DFT results

At the DFT-r2SCAN level, PdSbAs (space group P213, No. 198) shows a volume of 21 Å³ per atom. According to DFT-r2SCAN, the (131) surface of MgAg5 (space group Cmmm) has a work function of 4.3 eV. At the DD-r2SCANH with spin-orbit coupling level, the copper magnesium indium sulfide CuMg2InS4 (space group I-42m, No. 121) shows an excess of the least direct gap over the band gap by DD-r2SCANH of 0.00 eV. According to r2SCAN+U, SrW2O6 (space group C2/m) has a volume of 14 Å³ per atom. At the DFT-r2SCAN level, the iron aluminum silicide FeAlSi (space group P4mm, No. 99) shows a lowest plasma frequency of any direction of 3.37 eV, a highest plasma frequency of any direction of 3.86 eV, a plasma frequency along a of 3.86 eV, a plasma frequency along b of 3.86 eV, a plasma frequency along c of 3.37 eV and a root-mean-square Fermi velocity of 4.57 10⁵ m/s. At the DFT-r2SCAN level, the scandium chromium oxide Sc3CrO6 (space group R-3, No. 148) (temperature: 300) shows a share of the heat-carrying phonons' scattering that is by four-phonon collisions at 300 K by the Boltzmann equation in r2SCAN of 2.3 % and a free path beyond which half of the heat is carried at 300 K by the Boltzmann equation in r2SCAN of 63.8 nm. According to r2SCAN+U, SrCu(SeO3)2 (space group C2/c, No. 15) has an energy of formation of -1.5 eV per atom. According to r2SCAN, of the electrons alone, at long wavelengths, the barium zinc oxide BaZnO2 (space group P3121, No. 152) has a birefringence of 0.011 and a refractive index of 1.968. According to DFT-r2SCAN, the zirconium iron germanide ZrFe3Ge2 (space group P21/m, No. 11) has a volume of 15 Å³ per atom. According to r2SCAN+rVV10, PbGa2Te2Se2 (space group Cccm, No. 66) has a net moment of 0.0 μB per atom. At the DFT-HSE06 level, RbCuZrTe3 (space group Cmcm) shows a theoretical least direct gap of 0.24 eV. At the DFT-HSE06 level, the yttrium gallium sulfide Y3GaS6 (space group Cmc21, No. 36) shows a theoretical band gap of 3.1 eV. In experiments on it, the band gap is 2.88 eV (powder, optical absorption edge). At the Boltzmann equation in r2SCAN level, wolframite-type ScNbO4 shows a share of the lattice thermal conductivity that is tunnelling between modes at 300 K by the Boltzmann equation in r2SCAN of 6.04 %, a ratio of the best direction's lattice thermal conductivity to the worst's at 300 K by the Boltzmann equation in r2SCAN of 1.83, a lattice thermal conductivity in r2SCAN at 300 K in the worst direction of 5.71 W/(m K), a mean width of the phonons, as a share of their frequency, at 300 K by the Boltzmann equation in r2SCAN of 1.87 % and a mean lattice thermal conductivity at 300 K by the Boltzmann equation in r2SCAN of 8.33 W/(m K). According to DFT-r2SCAN, Mn2Fe5Al intermetallic (space group R-3m, No. 166) has a net moment of 2.4 μB per atom. According to DFT-r2SCAN, the (1-11) surface of Tl2SiSe3 (space group P-1) has a surface energy of 0.1 J/m². According to Boltzmann equation in the hybrid HSE06, with Au's mass set to 89, the yttrium gold telluride Y2AuTe (space group Cmcm, No. 63) (temperature: 300, mass of: Au, mass: 89.0) (remark: without scattering by electrons; metallic, and in good metals electrons carry most of the heat; the lattice part leaves out scattering by electrons, so may be too high) has a mean lattice thermal conductivity at 300 K by the Boltzmann equation in HSE06, with one element's mass changed of 5.06 W/(m K), a lattice thermal conductivity in its best direction at 300 K by the Boltzmann equation in HSE06, with one element's mass changed of 7.21 W/(m K), a lattice thermal conductivity in its worst direction at 300 K by the Boltzmann equation in HSE06, with one element's mass changed of 2.39 W/(m K), a ratio of the best direction's lattice thermal conductivity to the worst's at 300 K by the Boltzmann equation in HSE06, with one element's mass changed of 3.01, a mean lattice thermal conductivity with one isotope of each element at 300 K by the Boltzmann equation in HSE06, with one element's mass changed of 5.11 W/(m K) and a lattice thermal conductivity along a at 300 K by the Boltzmann equation in HSE06, with one element's mass changed of 5.57 W/(m K).